| crystal | symmetry | system | method | result | experiment |
|---|---|---|---|---|---|
| SnSi3Ge4 | Cm | - | DFT (PBE) | lattice constant a 13.35 Å; lattice constant b 8.090 Å; lattice constant c 9.671 Å; density 4.329 g/cm³; mean distance to the nearest neighbour 2.450 Å; β of the conventional cell 133.5 ° | - |
| Mg3P2 (magnesium phosphide) | P-3m1, #164 | under biaxial strain of +0.5% in the (0001) plane | DFT (PBEsol) | strain normal to the (0001) plane -0.321 % | - |
| Cu (copper) | - | - | WC | bulk modulus 177 GPa | bulk modulus 136.2 GPa (fcc, 300 K, electromagnetic acoustic resonance) |
| La4PbSb2 | I-42d | +0.8% biaxial strain in the (001) plane | DFT (PBE) | strain normal to the (001) plane -0.490 % | - |
| Pb2Bi2Se5 | P-3m1 | - | rev-vdW-DF2 | hole mass (harmonic mean over directions) 0.188 m_e | - |
| HfGe2Si3N8 | C2 | -1% biaxial strain in the (001) plane | MACE-MPA-0 (machine-learned potential) | volume 11 Å³ per atom | - |
| Li2Fe2PAs | P4mm, #99 | under biaxial strain of +1% in the (110) plane | MACE-MPA-0 (machine-learned potential) | energy relative to the unstrained cell 1.299 meV/atom; mean in-plane stress, positive in tension 1.413 GPa | - |
| NbW3S7Se | Cm, #8 | - | GFN1-xTB (tight binding) | density of states within about 0.4 eV of the Fermi level 0.325 states/eV per atom | - |
| Ti2SiGe | P2/m, #10 | - | DFT (PBE) | density of states within about 0.2 eV of the Fermi level 0.554 states/eV per atom | - |
| Co2SiO4 (cobalt(II) orthosilicate) | Fd-3m, #227 | collinear AFM, moments changing sign from one (001) plane to the next | DFT (PBEsol) | largest spin moment on one atom 2.488 μB | Co2SiO4 (Pnma): ordered moment 3.9 μB (for Co, 4.2 K, Co1 (4a) site, neutron diffraction) |
| Cs2Cd2Br3Cl3 | R-3m, #166 | - | DFT (PBEsol) | lattice constant a 7.570 Å; lattice constant c 18.53 Å; density 4.532 g/cm³; mean distance to the nearest neighbour 2.886 Å | - |
| SnSi3C4 | P-43m, #215 | -1.2% strain applied along the [111] axis | GFN1-xTB (tight binding) | volume 12 Å³ per atom | - |